First-principles data

[vdW-DF3-opt2] orthorhombic perovskite neodymium scandate: formation enthalpy = -3.73 eV atom⁻¹
[HSE06] chalcopyrite cadmium silicon arsenide: ε∞ = 10.6 [measured: electronic permittivity = 11.6 (in the basal plane)]
[BLYP] InNbO4 in P2/c: lattice constant a = 4.930 Å, b = 5.946 Å, c-axis lattice parameter = 5.259 Å, beta = 91.04 deg [measured: a = 4.836, b = 5.771, c = 5.144 Å (powder X-ray diffraction, on the paper's own axes)]
[RPA] half-Heusler SnPdHf, at the r²SCAN equilibrium geometry (remark: from white Sn): formation enthalpy = -0.81 eV atom⁻¹
[OFR2] α-molybdenum disilicide in I4/mmm, tetragonal: stiffness matrix element C33 = 526 GPa, stiffness matrix element C44 = 206 GPa, stiffness matrix element C66 = 201 GPa [measured: C33 = 514.5 GPa, C44 = 204.2 GPa, C66 = 193.6 GPa]
[PBE] antimony selenoiodide in Pnma, orthorhombic: formation enthalpy = -0.33 eV atom⁻¹ [measured: formation enthalpy = -77.31 kJ/mol (powder, 298 K, electromotive force)]
[HSE06] Sr4V2O21Se6 in Fdd2, orthorhombic: formation enthalpy = -1.81 eV atom⁻¹
[vdW-DF3-opt2] Cr3Si in Pm-3n: magnetization M = 0.00 Bohr magnetons per atom
[r2SCAN+rVV10] L12 Pt3Fe in Pm-3m, cubic (remark: in its own antiferromagnetic order): magnetization M = 0.00 Bohr magnetons per atom [measured: Pt3Fe (disordered, Fm-3m): saturation moment per atom = 1 μB (disordered by plastic deformation, 24.9 at.% Fe)]
[BEEF-vdW] Hf5Sn3 in P63/mcm: lattice constant a = 8.448 Å, c-axis lattice parameter = 5.733 Å [measured: a = 8.39 Å (Mn5Si3 type)]
[vdW-DF-cx] Rh3Hf in Pm-3m, cubic: cell volume per atom = 14.8 A^3/atom [measured: volume = 14.96 Å³/atom (diffraction)]
[r2SCANh] LaSbS2Br2 in P21/c, monoclinic: calculated band-gap energy = 3.13 eV
[AM05] Zn2CaP2 in P-3m1, trigonal: formation enthalpy = -0.70 eV atom⁻¹
[B3LYP] gamma-tin nitride: calculated lowest direct bandgap = 1.69 eV [measured: band gap = 1.55 eV (γ, spinel)]
[PBE] antimony trifluoride in Ama2, orthorhombic: lattice constant a = 7.136 Å, b = 7.840 Å, c-axis lattice parameter = 5.243 Å [measured: a = 7.26, b = 7.46, c = 4.95 Å (diffraction, on the paper's own axes)]
[vdW-DF3-opt2] neodymium ditelluride in P4/nmm, tetragonal: cell volume per atom = 30.3 A^3/atom [measured: volume = 29.30 Å³/atom (diffraction)]
[r2SCAN+D3] zincblende boron phosphide in F-43m, cubic (remark: without LO-TO splitting): highest phonon wavenumber at q = 0 (without LO–TO splitting) = 829 cm^-1 [measured: highest zone-centre phonon = 794 cm⁻¹ (zinc blende, 300 K, Raman scattering)]
[r2SCAN] rubidium graphite in Fddd, orthorhombic: formation enthalpy = -0.06 eV atom⁻¹ [measured: formation enthalpy = -11.6 kcal/mol (298 K)]
[BEEF-vdW] VNaSi2O6 pyroxene: calculated band-gap energy = 0.46 eV
[r2SCAN+D4] barium chromate in Pnma, orthorhombic: G (polycrystalline average) = 15.7 GPa, isotropic modulus of elasticity E = 43.3 GPa, Poisson's ratio (polycrystalline average) = 0.373, stiffness matrix element C11 = 95.4 GPa, stiffness matrix element C12 = 51.2 GPa, stiffness matrix element C13 = 39.1 GPa
[PBE0] Cu2PbO2 in C2/c, monoclinic: lattice constant a = 8.256 Å, b = 8.469 Å, c-axis lattice parameter = 5.981 Å, beta = 132.12 deg [measured: a = 8.223, b = 8.289, c = 6.015 Å (diffraction, on the paper's own axes)]
[r2SCANh] Cd4As2I3 in Pa-3, cubic: lattice constant a = 13.121 Å [measured: a = 12.993 Å (single crystal, X-ray diffraction)]
[r2SCAN+D3] magnesium chromite in Fd-3m, cubic: cell volume per atom = 10.2 A^3/atom [measured: volume = 10.33 Å³/atom (diffraction)]
[r2SCANh] orthorhombic CsPbBr3 in Pnma: cell volume per atom = 40.5 A^3/atom [measured: volume = 39.66 Å³/atom (293 K, diffraction)]
[PBE+U] Cr2Sr3O8 in R-3m, rhombohedral (remark: of the electrons alone, at long wavelengths): index of refraction = 2.22, optical birefringence = 0.0973
[r2SCAN] ErPdSb in F-43m: compression modulus = 101 GPa
[PBE] rocksalt rubidium chloride in Fm-3m, cubic: lattice constant a = 6.700 Å [measured: a = 6.53 Å (NaCl type)]
[HSE06+D3] layered perovskite Sr2RuO4 in I4/mmm: Debye temperature θD = 515 K [measured: Debye temperature = 465 K (300 K, from elastic constants by resonant ultrasound spectroscopy)]
[PBE+D3] β-potassium hexafluoroaluminate: calculated lowest direct bandgap = 6.64 eV
[AM05] Tl in P63/mmc: P-wave velocity = 1.90 km s⁻¹, shear-wave speed = 0.768 km s⁻¹, Debye temperature θD = 82.4 K [measured: longitudinal speed of sound = 1630 m/s, or 1.63 km/s (293 K), transverse speed of sound = 480 m/s, Debye temperature = 78.5 K (calorimetric, low-temperature limit)]
[r2SCAN+D3] Bi4Si3O12 in I-43d: stiffness matrix element C33 = 154 GPa, stiffness matrix element C44 = 54.9 GPa, stiffness matrix element C66 = 54.9 GPa
[r2SCAN] BiMn2O5 in Pbam: compression modulus = 146 GPa [measured: bulk modulus = 138 GPa (synchrotron powder XRD in diamond anvil cell)]